## Cd4SeS3 in I-42m, (001) surface
DFT-r2SCAN results
γ_surf: 0.58 J/m2

## WAs2Te2 in R3m, #160
r2SCAN+rVV10 results
shear modulus: 26 GPa
E: 62 GPa

## ZrI2 in P63/mmc
r2SCAN+D4 results
volume per atom: 31.5 Å³/atom
experiment: ZrI2 (P21/m): volume 31.61 Å³/atom (diffraction)

## AgGeTaO5 in C2/c, #15
DFT-r2SCAN results
bulk modulus B: 101 GPa

## GdZnPO in R-3m
DFT-r2SCAN results
volume per atom: 17.0 Å³/atom

## Ti3Ag7C2 in P-3m1, #164
DFT-r2SCAN results
volume per atom: 15.3 Å³/atom

## Ta3Re2B2 in Cmmm, #65, (101) facet
DFT-r2SCAN results
work function Φ: 4.85 eV

## PbLuMn2Te8 in P4mm
r2SCAN+rVV10 results
ΔH_f: -0.53 eV atom⁻¹